[Tersoff (force field)] wurtzite gallium arsenide (space group P63mc), biaxially strained by +2.4% in the (0001) plane (remark: without LO-TO splitting): highest Γ-point phonon frequency = 338 cm^-1 [experiment: GaAs (P63mc): highest zone-centre phonon 267 cm⁻¹ (nanostructure, Raman scattering at room temperature)]
[DFT-PBE] half-Heusler titanium nickel tin (remark: without LO-TO splitting): highest Γ-point phonon frequency = 242 cm^-1 [experiment: highest zone-centre phonon 255 cm⁻¹ (Raman spectroscopy)]
[PBE+D3(BJ)] S3 Se1 W2 (space group P3m1), biaxially strained by +1.2% in the (0001) plane (remark: without LO-TO splitting): highest Γ-point phonon frequency = 424 cm^-1
[r²SCAN+D4] trigonal Te (space group P3121), -2% biaxial strain in the (0001) plane (remark: without LO-TO splitting): highest Γ-point phonon frequency = 136 cm^-1 [experiment: unstrained Te (trigonal, P3121): highest zone-centre phonon 140 cm⁻¹ (300 K, Raman scattering)]
[rigid-ion Morse (force field)] MgZnO2 (space group R3m), -2.25% biaxial strain in the (10-10) plane, other dimensions held (remark: without LO-TO splitting): highest Γ-point phonon frequency = 690 cm^-1
[SevenNet-l3i5 (machine-learned potential)] Co1 Cu5 Sn6 (space group R-3) (remark: without LO-TO splitting): highest Γ-point phonon frequency = 218 cm^-1
[PW91] Cl1 Cs2 I5 Sn1 (space group I4mm) (remark: without LO-TO splitting): highest Γ-point phonon frequency = 251 cm^-1
[PET-MAD-S 1.6 (machine-learned potential)] white tin (tin), biaxially strained by -1% in the (001) plane (remark: without LO-TO splitting): highest Γ-point phonon frequency = 122 cm^-1 [experiment: unstrained Sn (beta-Sn, body-centred tetragonal, I41/amd): highest zone-centre phonon 125.1 cm⁻¹ (300 K, Raman scattering)]
[DFT (LDA)] antifluorite sodium oxide, -1.2% uniaxial deformation along [111] (remark: without LO-TO splitting): highest Γ-point phonon frequency = 323 cm^-1
[PBEsol+D3(BJ)] Bi2 S1 Te2 (space group R-3m), biaxially strained by +3.6% in the (0001) plane (remark: without LO-TO splitting): highest Γ-point phonon frequency = 187 cm^-1
[GFN1-xTB (tight binding)] Ge1 Si2 (space group P-3m1), biaxially strained by +1% in the (0001) plane (remark: without LO-TO splitting): highest Γ-point phonon frequency = 419 cm^-1
[DFT (LDA)] Nb1 Si2 Ti1 (space group Pmmm) (remark: without LO-TO splitting): highest Γ-point phonon frequency = 407 cm^-1
[PBE+D4] CaS2 (calcium disulfide) (space group I4/mmm) (remark: without LO-TO splitting): highest Γ-point phonon frequency = 451 cm^-1
[DFT-PBEsol] Be1 Hf1 Si1 (space group P63/mmc) (remark: without LO-TO splitting): highest Γ-point phonon frequency = 692 cm^-1
[DFT-r2SCAN] Ge2 N8 Si3 Sn1 (space group Pm), under 15 GPa pressure (remark: without LO-TO splitting): highest Γ-point phonon frequency = 1074 cm^-1
[DFT-PBEsol] C2 Ge1 Si1 (space group R3m) (remark: without LO-TO splitting): highest Γ-point phonon frequency = 803 cm^-1